Task: estimate the DFT (PBEsol) result for Ti6Zr2HfCN2 in Cm.
Answer: electronic density of states near the Fermi level (within about 0.4 eV) 0.694 states/eV per atom, isotropic shear modulus μ (Hill approximation) 86.13 GPa, Hill Young's modulus EH 215.9 GPa, frequency of the highest optical mode at Γ in the computed cell 678.8 cm^-1, alloy formation enthalpy from the C2/m parent compounds Zr3Ti6CN2 and Hf3Ti6CN2 -0.752 meV atom⁻¹ and Poisson's ratio (Hill) 0.253

Measurements on CrB4 (Immm) find a volume of 7.48 Å³/atom (293 K, diffraction).
Q: What does HISS give for CrB4 in Pnnm?
A: The V/N is 7.1 Å³/atom.

Task: estimate the DFT (r2SCAN) result for ordered PtI1.25Br0.75 in P1 (remark: doubtful).
Answer: mh* (harmonic average over directions) 2.267 m_e

Task: estimate the DFT (r2SCAN) result for ordered Ag2ZnIn0.5Ga0.5 in Cmmm (uniaxial [001] strain of +1.5%, laterally clamped).
Answer: electronic density of states near the Fermi level (within about 0.2 eV) 0.279 states/eV per atom, strain energy 1.275 meV atom⁻¹ and σ_uniaxial (tensile > 0) 1.597 GPa